SrHf₇O₁₅ [P1, no. 1] / DFT-r2SCAN / cell volume per atom: 12.0 Å3/atom
KPtNpS₃ [Cmcm, no. 63] / DFT-r2SCAN / cell volume per atom: 23.8 Å3/atom
TmCo₆Ge₆ [P6/mmm, no. 191] / DFT-r2SCAN / cell volume per atom: 13.2 Å3/atom
HfCo2P2 [I4/mmm] / DFT-r2SCAN / cell volume per atom: 12.5 Å3/atom
Cs₂CdZnP₂ [Ibam, no. 72] / r²SCAN+rVV10 / cell volume per atom: 27.4 Å3/atom
AcSeI [P4/nmm, no. 129] / r²SCAN+rVV10 / cell volume per atom: 37.5 Å3/atom
K₂Cu₂CrTe₄ [C2/m, no. 12] / r²SCAN+rVV10 / cell volume per atom: 26.6 Å3/atom
CaMn₂O₄ [Fddd, no. 70] / r²SCAN+U / cell volume per atom: 11.8 Å3/atom; vs expt.: CaMn2O4 (Pbcm): volume = 10.91 Å³/atom (300 K, diffraction)
Ag₆SeSCl₂ [P1, no. 1] / DFT-r2SCAN / cell volume per atom: 21.5 Å3/atom
BaLa₂S₄ [I4̄2d, no. 122] / r²SCAN+rVV10 / cell volume per atom: 25.3 Å3/atom
La₂Au₃Ge [Pmm2, no. 25] / DFT-r2SCAN / cell volume per atom: 24.0 Å3/atom
Ti₅Co₄Zn [P4/mmm, no. 123] / DFT-r2SCAN / cell volume per atom: 13.7 Å3/atom
Li4Cr3Sn5O16 [Cm] / r²SCAN+U / cell volume per atom: 11.2 Å3/atom
CsK2Ag3Bi2 [R-3m] / r²SCAN+rVV10 / cell volume per atom: 32.8 Å3/atom
YFeSi₃ [Cmmm, no. 65] / DFT-r2SCAN / cell volume per atom: 16.8 Å3/atom
Ti₂CoRhSb₂ [Pm, no. 6] / DFT-r2SCAN / cell volume per atom: 17.9 Å3/atom
Mg₃Ni₈In [R3m, no. 160] / DFT-r2SCAN / cell volume per atom: 13.0 Å3/atom
YMg [Cmmm, no. 65] / DFT-r2SCAN / cell volume per atom: 27.9 Å3/atom; vs expt.: YMg (Pm-3m): volume = 27.65 Å³/atom (diffraction)
Ti₂Ta₂NbC₅ [R3m, no. 160] / DFT-r2SCAN / cell volume per atom: 10.8 Å3/atom
WMn4Ru [F-43m] / DFT-r2SCAN / cell volume per atom: 12.6 Å3/atom
Zr₂Ni₂InSb [I4̄2d, no. 122] / DFT-r2SCAN / cell volume per atom: 19.0 Å3/atom
La2RuCu3Sn4 [P-4m2] / DFT-r2SCAN / cell volume per atom: 21.7 Å3/atom
FeSi2O6 [C2/c] / r²SCAN+U+rVV10 / cell volume per atom: 11.9 Å3/atom
Fe₂Ni₈Pd [C2/m, no. 12] / DFT-r2SCAN / cell volume per atom: 11.2 Å3/atom
InTa₅S₈ [C2/m, no. 12] / DFT-r2SCAN / cell volume per atom: 18.9 Å3/atom
Pd6AuZn5 [Immm] / DFT-r2SCAN / cell volume per atom: 14.3 Å3/atom
La₃ScAu₂ [Ibam, no. 72] / DFT-r2SCAN / cell volume per atom: 29.7 Å3/atom
RaVS₃ [Cmc2₁, no. 36] / DFT-r2SCAN / cell volume per atom: 24.3 Å3/atom
CuFeAlO₄ [P2₁, no. 4] / r²SCAN+U / cell volume per atom: 9.9 Å3/atom
Sc₄Cu₃Al [P4/mmm, no. 123] / DFT-r2SCAN / cell volume per atom: 17.7 Å3/atom
Hf2Ni2Al [P4/mbm] / DFT-r2SCAN / cell volume per atom: 15.8 Å3/atom
KPuBr₅ [C2/c, no. 15] / r²SCAN+rVV10 / cell volume per atom: 34.6 Å3/atom